Calculated properties

Calculations on MgGa2Se4 [I-4] with r2SCAN+rVV10 yield an enthalpy of formation of -0.93 eV per atom.
With HSE06, we obtain for orthorhombic Pb₂OF₂ [Pnma] a calculated smallest valence-to-conduction band separation at the same k-point of 3.85 eV.
Calculations on cubic Li₄SiO₄ [P4̄3m] with r2SCAN yield a density of 2.61 g/cm3, a decomposition energy (negative if stable) of 184 meV atom⁻¹ and a cohesive energy of 4.85 eV per atom. When Li4SiO4 (P21/m) is measured, the density is 2.388 g/cm³ (ceramic, biphasic sample with nominal 50 mol% Li2TiO3, XRD Rietveld refinement).
Calculations on tetragonal LaAgOS [P4/nmm] with HSE06 yield a cell volume per atom of 18.8 A^3/atom. When it is measured, the volume is 18.53 Å³/atom (diffraction).
Calculations on monoclinic CrCsCl₂F [Cc] with r2SCAN+U+rVV10 yield a calculated smallest valence-to-conduction band separation at the same k-point of 1.91 eV.
Calculations on NbSeI3 [C2/c] with HSE06 yield a calculated band gap of 1.50 eV.
With HSE06, we obtain for orthorhombic La₄O₆F₂ [Cmm2] a calculated band gap of 4.27 eV.
With HSE06, we obtain for orthorhombic ZrCaF₆ [Cmcm] a cell volume per atom of 21.6 A^3/atom.
Calculations on orthorhombic Tl₃Cs₂I₅Br₂ [Pmmm] with r2SCAN+rVV10 yield a density of 5.56 g/cm3, a decomposition energy (negative if stable) of 43 meV atom⁻¹ and a cohesive energy of 2.59 eV per atom.
Calculations on tetragonal IrKO₄ [I4₁/a] with r2SCAN yield a density of 4.81 g/cm3, a decomposition energy (negative if stable) of 102 meV atom⁻¹ and a cohesive energy of 4.15 eV per atom.
Calculations on tetragonal PtNiCo₂ [P4/mmm] with r2SCAN yield an enthalpy of formation of -0.10 eV per atom.
Calculations on trigonal HfFeCl₆ [P3̄1c] with r2SCAN+rVV10 yield a largest local moment of 3.53 μB, a saturation magnetization of 0.00 T and a ferromagnetic stabilization energy relative to the lowest competing magnetic order of -1 meV per magnetic atom.
With r2SCAN+D4, we obtain for cubic IrSbTe [P2₁3] a magnetic moment per atom of 0.00 μ_B/atom.
Calculations on orthorhombic Mo₆K₃O₁₆ [Pmma] with r2SCAN yield an enthalpy of formation of -2.10 eV per atom.
With r2SCAN+U, we obtain for monoclinic CrFe₂O₆ [C2] a density of 2.95 g/cm3.
With r2SCAN, we obtain for orthorhombic Cu₃O₄ [Pnnm] a density of 5.38 g/cm3, a decomposition energy (negative if stable) of 51 meV atom⁻¹, a cohesive energy of 3.89 eV per atom and a density of states at the Fermi level of 0.20 per eV per atom.
With r2SCAN+rVV10, we obtain for trigonal Mn₅AsTe₈ [P3m1] an enthalpy of formation of -0.38 eV per atom.
With r2SCAN, we obtain for orthorhombic CoO₂ [Pnnm] a largest local moment of 0.55 μB, a saturation magnetization of 0.46 T, a modulus of the electron spin polarization P(E_F) of 100 % and a ferromagnetic stabilization energy relative to the lowest competing magnetic order of 56 meV per magnetic atom.
Calculations on orthorhombic HgBa₂O [Cmme] with PBE yield a magnetic moment per atom of 0.00 μ_B/atom.
With r2SCAN, we obtain for La3Mg4Ag2 [P-62m] a calculated band gap of 0.00 eV.
Calculations on BiIrSe [R3] with r2SCAN+rVV10 yield a calculated band gap of 0.81 eV.
Calculations on tetragonal PrKTe₄ [P4/nbm] with HSE06 (remark: 4f levels left out) yield a calculated smallest valence-to-conduction band separation at the same k-point of 1.59 eV.
With r2SCAN+rVV10, we obtain for rhombohedral K₃SbSe₄ [R3c] a density of 3.66 g/cm3, a decomposition energy (negative if stable) of -30 meV atom⁻¹ and a cohesive energy of 3.07 eV per atom.
Calculations on Al2Ge2O5(OH)4 [P1] with r2SCAN+rVV10 yield a magnetic moment per atom of 0.00 μ_B/atom.